Calculated properties

formula & space group & system & expt. & theory & remark & result \\
\hline
orthorhombic tridymite (SiO$_2$) & C222$_1$ & (1 1 0) slab, 4.4 Å film & SiO2 (amorphous): electron affinity 0.9 eV (298 K) & PBE+D4 & - & electron affinity (EA) 2.5 eV \\
rhombohedral TaZrC$_2$ & R$\bar{3}$m & (11$\bar{2}$0) slab, 8.0 Å film & - & DFT-PBE & doubtful: it includes the strain energy of another functional's geometry & surface formation energy 3.3 J/m2 \\
PbHfO3 & Amm2 & - & PbHfO3 (perovskite, Pbam): band gap 3.4 eV (optical measurement) & HSE06@PBE & - & calculated VBM–CBM gap 3.7 eV \\
Re$_2$HfS$_3$Se$_3$ & - & isolated sheet & - & DFT-PBEsol & doubtful & electron affinity (EA) 4.6 eV \\